First-principles data

Compound	Symmetry	System	Theory	Remark	Result	observed
La2MnPt3As4	P-4m2	no spin	DFT-HSE06	doubtful: it includes the strain energy of another functional's geometry	energy difference ΔE with respect to the ferromagnetically initialised state 2699 meV per Mn atom	-
Ta2Sn2O7	C2/m, No. 12	biaxially strained by +3% in the (001) plane, cell otherwise fixed	DFT-r2SCAN	-	mean nearest-neighbour distance 1.954 angstrom; minimum first-shell distance around Ta 1.871 angstrom; longest Ta bond length in the first coordination shell 1.983 angstrom	-
MoW6	C2/m	-	MACE-MPA-0 (machine-learned potential)	-	frequency of the lowest Γ-point optical mode (negative values denote imaginary frequencies) 97.05 1/cm	-
Ag2Pd5Se	I4mm, No. 107	-	DFT-PBEsol	-	bulk modulus K 144 GPa	-
Ag5SbS4	C2/m, No. 12	+1% axial strain in the [100] direction	DFT-r2SCAN	-	strain energy 0.411 meV/atom; uniaxial normal stress (compression negative) 0.667 GPa	-
NbLuSr2O6	C2/m, No. 12	-	DFT-r2SCAN	-	average Nb-site bond length (6 nearest neighbors) 1.994 angstrom	-
CaSbS3	R-3, No. 148	-	r2SCAN+D3(BJ)	-	conduction-band effective mass 0.83 m_e	-
Au2V	Cmcm, No. 63	-	DFT-PBEsol	-	V/N 16.0 Å^3/atom	volume = 15.93 Å³/atom (diffraction)
AsP3	R3m, No. 160	-	HSE06+D3(BJ)	-	calculated energy gap 0.00 eV	-
NiMnSi4	P4/mmm, No. 123	-	BEEF-vdW	-	V/N 13.0 Å^3/atom	-
ThCs2Br6	Fm-3m, No. 225	-	DFT-r2SCAN	-	enthalpy of formation -2.23 eV/atom	-
Pd3Se	Cmcm, No. 63	-	DFT-PBEsol	-	lattice parameter along the a axis 7.715 angstrom; cell parameter along the b axis 5.625 angstrom; lattice parameter c 5.855 angstrom; ρ 10.41 g/cm³; mean nearest-neighbour distance 2.428 angstrom	-
ScInSi2	P-3m1	-	r2SCAN+SOC	-	enthalpy of formation -0.20 eV/atom	-
Mg2TlCsSb2	P-3m1, No. 164	-	DFT-r2SCAN	-	enthalpy of formation -0.48 eV/atom	-
PdIrRu4Ge2	P-4m2, No. 115	-	SevenNet-l3i5 (machine-learned potential)	-	V/N 14.5 Å^3/atom	-
CaMgCo2Si2	P-3m1	at 6 GPa	DFT-PBEsol	-	electronic DOS in a window of about ±0.2 eV centered on the Fermi energy 0.662 states/eV per atom; spin polarization around the Fermi energy -4.22 %; maximum local spin moment 0.153 μ_B	-
Co2Ti5	C2/c, No. 15	under 15 GPa pressure	DFT-PBEsol	-	V/N 13.4 Å^3/atom	-
Ni8PtFeMn2	Cm, No. 8	(100)-plane biaxial strain: -1.6%	PET-OMat-S (machine-learned potential)	-	strain energy 6.890 meV/atom; average in-plane stress (tensile positive) -5.973 GPa	-
NbSi4C5	R3m, No. 160	-	DFT-PBEsol	-	V/N 11.1 Å^3/atom	-
C5H6N2S5	P-1, No. 2	-	r2SCAN+D3(BJ)-ATM	-	enthalpy of formation -0.04 eV/atom	-
AgCoLa2Mg	P4/mmm, No. 123	-	MACE-MPA-0 (machine-learned potential)	-	GH 15.32 GPa; isotropic Young's modulus in the Voigt–Reuss–Hill (VRH) scheme 40.56 GPa; elastic stiffness coefficient c11 56.93 GPa; elastic stiffness coefficient c12 29.75 GPa; elastic stiffness coefficient c13 23.39 GPa; elastic stiffness coefficient c33 79.90 GPa	-
AuPd5	C2/m, No. 12	-	DFT-PBEsol	-	lattice parameter along the a axis 4.788 angstrom; cell parameter along the b axis 8.291 angstrom; lattice parameter c 4.792 angstrom; ρ 13.50 g/cm³; mean nearest-neighbour distance 2.755 angstrom; ∠(a, c) of the conventional cell 109.5 °	-
Cu4La4As3P	Imm2, No. 44	under 3 GPa pressure	DFT-PBEsol	-	V/N 19.8 Å^3/atom	-
post-aragonite calcium carbonate	-	under 8 GPa pressure	DFT-PBEsol	-	hole effective mass mh* harmonically averaged over directions 1.287 m_e	-
ReMoS4	P-6m2, No. 187	under 1.5 GPa pressure	r2SCAN+rVV10	-	lattice parameter along the a axis 3.186 angstrom; lattice parameter c 11.97 angstrom; ρ 6.478 g/cm³; mean nearest-neighbour distance 2.396 angstrom; minimum first-shell distance around S 2.386 angstrom; longest S bond length in the first coordination shell 2.406 angstrom	-
Al2CoPd6	Fmmm, No. 69	(001)-plane biaxial strain: +1%	DFT-PBEsol	-	electronic DOS in a window of about ±0.2 eV centered on the Fermi energy 0.818 states/eV per atom; spin polarization around the Fermi energy -59.29 %; maximum local spin moment 1.746 μ_B; strain energy 1.604 meV/atom; average in-plane stress (tensile positive) 1.828 GPa	-
Zn3Mg3Ni4Sr2	P2/m, No. 10	-	DFT-HSE06	doubtful: it includes the strain energy of another functional's geometry	enthalpy of formation -0.13 eV/atom	-
Au2AsSe	R-3m, No. 166	-	DFT-r2SCAN	-	ρ 11.47 g/cm³; mean nearest-neighbour distance 2.689 angstrom; lattice parameter along the a axis 3.809 angstrom; lattice parameter c 18.94 angstrom; average As-site bond length (6 nearest neighbors) 2.671 angstrom	-
PdPtSi	P4/nmm	-	DFT-HSE06	-	calculated energy gap 0.00 eV	-
CdPb4Se3Te2	R-3m, No. 166	-	r2SCAN+rVV10	-	hole effective mass mh* harmonically averaged over directions 0.232 m_e	-
Li2GeBr4	I4/mmm	-	rev-vdW-DF2	-	hole effective mass mh* harmonically averaged over directions 0.183 m_e	-
C2H6IP	Pbca, No. 61	-	rVV10	doubtful	hole effective mass mh* harmonically averaged over directions 6.700 m_e	-